{"compound": "ZnSc2S4", "space_group": "Fd-3m", "method": "r2SCAN", "formation energy per atom [eV per atom]": -1.8}
{"compound": "B2 O3", "space_group": "Pbcn", "method": "a fit to the RPA's screening (on r²SCAN's bands)", "inverse screening length μ [Å⁻¹]": 1.57}
{"compound": "samarium iron oxide SmFeO3", "space_group": "R3c", "method": "r²SCAN+U, with HSE06's ε∞", "largest squared coupling factor of the longitudinal thickness mode [%]": 37.2, "highest longitudinal piezoelectric g constant [mV m/N]": 68.5, "maximum energy harvesting figure of merit e31,f²/ε [GPa]": 10.6, "largest squared coupling factor of the thickness-shear mode [%]": 19.4}
{"compound": "K2ZrO3", "space_group": "Cmc21", "method": "r2SCAN", "formation energy per atom [eV per atom]": -2.7}
{"compound": "Ba1 La2 Nb2 O12 W1", "space_group": "C2/c", "method": "r2SCAN", "formation energy per atom [eV per atom]": -3.2}
{"compound": "tantalum zinc gallium carbide Ta4ZnGaC", "space_group": "F-43m", "method": "r2SCAN", "bulk modulus K [GPa]": 227}
{"compound": "magnesium beryllium sulfide MgBe2S3", "space_group": "P3m1", "method": "HSE06", "computed E_gap [eV]": 3.9}
{"compound": "calcium copper oxide CaCu2O3", "space_group": "Cmmm", "method": "HSEsol", "computed E_gap [eV]": 2.9}
{"compound": "Se1 Te2", "space_group": "C2", "method": "HSE06", "computed E_gap [eV]": 1.1}
{"compound": "lead magnesium selenide Pb4MgSe5", "space_group": "C2/m", "method": "HSE06", "computed E_gap [eV]": 1.0}
{"compound": "rocksalt ZnO", "space_group": "Fm-3m", "method": "r2SCAN", "average volume per atom [Å^3/atom]": 10, "measured": "ZnO (P63mc): volume = 11.80 Å³/atom (diffraction)"}
{"compound": "Sn2SiS4", "space_group": "Pnma", "method": "r2SCAN", "mass per unit volume [g/cc]": 3.60, "energy above the lowest-energy combination of other phases [meV/atom]": 44, "cohesive energy [eV per atom]": 3.86, "measured": "Sn2SiS4 (monoclinic, P21/c): density = 3.869 g/cm³ (X-ray density)"}
{"compound": "silver zinc aluminum selenide AgZn2AlSe4", "space_group": "P-42m", "method": "r2SCAN", "average volume per atom [Å^3/atom]": 24}
{"compound": "MgAl2GeN4", "space_group": "Pmn21", "system": "temperature: 300", "method": "r2SCAN", "phonon thermal conductivity κph in the direction where it is highest, from the Boltzmann equation with r2SCAN at 300 K [W m⁻¹ K⁻¹]": 93.88, "average lattice thermal conductivity κL at 300 K without isotope scattering (Boltzmann transport equation, r2SCAN) [W m⁻¹ K⁻¹]": 98.97, "τ_4ph⁻¹/τ_tot⁻¹ for heat-carrying modes (r2SCAN-BTE, T = 300 K) [%]": 1.6, "MFP below which phonons contribute 50% of κ_lat at 300 K (r²SCAN, BTE) [nm]": 368.2, "r2SCAN phonon thermal conductivity in the a direction at 300 K from Boltzmann transport theory [W m⁻¹ K⁻¹]": 91.42, "κ_lat,b (300 K, BTE, r2SCAN) [W m⁻¹ K⁻¹]": 85.24}
{"compound": "Ir-Be compound Ir2Be3", "space_group": "I4/mmm", "method": "PBEsol", "shear modulus μ [GPa]": 135, "Young's modulus (Y) [GPa]": 341}
{"compound": "rhenium silicide ReSi2", "space_group": "P6222", "method": "r2SCAN", "formation energy per atom [eV per atom]": -0.1, "measured": "ReSi2 (phase not stated): formation enthalpy = -69.2 kJ/mol (298 K)"}